Calculated properties

With r2SCAN+rVV10, we obtain for orthorhombic O₄Rb₃Ta in Cmc2₁, orthorhombic a theoretical density of 4.73 g cm⁻³, an energy relative to the most stable decomposition products of 14 meV atom⁻¹ and an E_coh of 5.21 eV per atom. Calculations on RbZrCl5 in C2/m with r2SCAN+rVV10 yield a magnetization M of 0.00 μB/atom. Calculations on rhombohedral Li₂WO₄ (dilithium tungstate) in R3̄, rhombohedral with DFT (r2SCAN) yield a mean atomic volume of 13.5 Å^3/atom. Experimentally, Li2WO4 (R-3) has a volume of 13.61 Å³/atom (diffraction). With r2SCAN+rVV10, we obtain for hexagonal ArCl₃Hf in P6₃/mmc, hexagonal a mean atomic volume of 27.4 Å^3/atom.